With HSE06, we obtain for ScMgPt2Al [I-4m2] (remark: without LO-TO splitting) a highest optical phonon frequency at Γ of 409 1/cm. With PBEsol, we obtain for Tl₂GeS [I-42d, tetragonal] (remark: without LO-TO splitting) a highest optical phonon frequency at Γ of 210 1/cm. With HSE06, we obtain for In₂Al₂P₃As [P-4m2, tetragonal] (remark: without LO-TO splitting) a highest optical phonon frequency at Γ of 425 1/cm. Calculations on Cu2HgPbS4 [I-42m] (+1% biaxial strain in the (001) plane) with HSE06 (remark: without LO-TO splitting) yield a highest optical phonon frequency at Γ of 314 1/cm. Calculations on MgB₂O₄ [Cccm, orthorhombic] with HSE06 (remark: without LO-TO splitting) yield a highest optical phonon frequency at Γ of 1292 1/cm. Calculations on Mg₃ZnSeTe₃ [Cm, monoclinic] (under biaxial strain of -1.5% in the (100) plane) with HSE06 (remark: without LO-TO splitting) yield a highest optical phonon frequency at Γ of 294 1/cm. Calculations on LaCu₄In [F-43m, cubic] with PBEsol (remark: without LO-TO splitting) yield a highest optical phonon frequency at Γ of 228 1/cm. With r2SCAN+D3(BJ), we obtain for PNO₂F₆ [C2/m, monoclinic] (remark: without LO-TO splitting) a highest optical phonon frequency at Γ of 2444 1/cm. With PET-OMAD-S (machine-learned potential), we obtain for BiGaF₆ [R-3, rhombohedral] (under biaxial strain of -1% in the (11-20) plane) (remark: without LO-TO splitting) a highest optical phonon frequency at Γ of 573 1/cm. Calculations on WIn₂AsO₈ [Cmmm, orthorhombic] (fixed WIn₂SbO₈ cell) with PET-MAD-S 1.6 (machine-learned potential) (remark: without LO-TO splitting) yield a highest optical phonon frequency at Γ of 800 1/cm. Calculations on BiSb₃STe₅ [Pm, monoclinic] with SevenNet-0+D3(BJ) (machine-learned potential) (remark: without LO-TO splitting) yield a highest optical phonon frequency at Γ of 173 1/cm. Calculations on ordered Sn₀.₂₅Si₀.₇₅ [R-3m, rhombohedral] (+3% (0001) biaxial strain, out-of-plane dimension fixed) with CHGNet 0.3.0 (machine-learned potential) (remark: without LO-TO splitting) yield a highest optical phonon frequency at Γ of 367 1/cm. Calculations on Ga₂Al₃P₄As [Imm2, orthorhombic] (pressurized to 2 GPa) with HSE06 (remark: without LO-TO splitting) yield a highest optical phonon frequency at Γ of 481 1/cm. Calculations on Ba₂LaRuO₆ [R-3, rhombohedral] (+2% uniaxial strain parallel to [11-20]) with r2SCAN (remark: not the ground state; without LO-TO splitting) yield a highest optical phonon frequency at Γ of 732 1/cm. With PET-OMat-S (machine-learned potential), we obtain for GaAl₂BN₄ [I-4, tetragonal] (remark: without LO-TO splitting) a highest optical phonon frequency at Γ of 778 1/cm. Calculations on Na₃PSe₃S [R3m, rhombohedral] with PBEsol (remark: without LO-TO splitting) yield a highest optical phonon frequency at Γ of 515 1/cm. Calculations on MgZn₅O₆ [P-3m1, trigonal] (pressurized to 12 GPa) with PBEsol (remark: without LO-TO splitting) yield a highest optical phonon frequency at Γ of 636 1/cm. With PBEsol, we obtain for V₂Co₃ [I4/mmm, tetragonal] (pressurized to 4 GPa) (remark: without LO-TO splitting) a highest optical phonon frequency at Γ of 312 1/cm. With PBEsol, we obtain for Ga₂AlAsN₂ [P3m1, trigonal] (remark: without LO-TO splitting) a highest optical phonon frequency at Γ of 605 1/cm. With EAM (force field), we obtain for Co₂Fe [C2/c, monoclinic] (+2.4% uniaxial strain parallel to [010]) (remark: without LO-TO splitting) a highest optical phonon frequency at Γ of 308 1/cm. With PET-MAD-S 1.6 (machine-learned potential), we obtain for TaGa [Cmcm, orthorhombic] (remark: without LO-TO splitting) a highest optical phonon frequency at Γ of 283 1/cm. Calculations on LuFeNO [P4/mmm, tetragonal] with HSE06 (remark: without LO-TO splitting) yield a highest optical phonon frequency at Γ of 553 1/cm. With PET-MAD-S 1.6 (machine-learned potential), we obtain for Y₃ZnCu₂ [P4/mmm, tetragonal] (remark: without LO-TO splitting) a highest optical phonon frequency at Γ of 159 1/cm. With r2SCAN, we obtain for WAlO₄ [C2/m, monoclinic] ([100], [010] shear strain component = +3%) (remark: without LO-TO splitting) a highest optical phonon frequency at Γ of 896 1/cm. Calculations on HfPt₆Si₄ [P-6m2, hexagonal] with PBEsol (remark: without LO-TO splitting) yield a highest optical phonon frequency at Γ of 457 1/cm. Calculations on BaSiN2 [I-42d] (+1.6% biaxial strain in the (110) plane) with PBEsol (remark: without LO-TO splitting) yield a highest optical phonon frequency at Γ of 960 1/cm. With PBEsol, we obtain for CN [Pnnm, orthorhombic] (remark: without LO-TO splitting) a highest optical phonon frequency at Γ of 1330 1/cm. In the lab, CN (Pbca) shows a highest zone-centre phonon of 2340 cm⁻¹ (20 K, Raman spectroscopy). Calculations on NiAlPSe [R3m, rhombohedral] with PET-OMat-S (machine-learned potential) (remark: without LO-TO splitting) yield a highest optical phonon frequency at Γ of 432 1/cm. Calculations on AlZn3 [R-3m] (+1.5% biaxial strain in the (0001) plane) with PBEsol (remark: without LO-TO splitting) yield a highest optical phonon frequency at Γ of 269 1/cm. With r2SCAN, we obtain for Hf2RhCu3 [P4mm] (remark: without LO-TO splitting) a highest optical phonon frequency at Γ of 205 1/cm. Calculations on Pb₂Cd₂S₃Te [Cm, monoclinic] (-0.8% uniaxial strain parallel to [010]) with PET-MAD-S 1.6 (machine-learned potential) (remark: without LO-TO splitting) yield a highest optical phonon frequency at Γ of 240 1/cm. Calculations on LiAgZnIn [F-43m, cubic] with PBEsol (remark: without LO-TO splitting) yield a highest optical phonon frequency at Γ of 310 1/cm.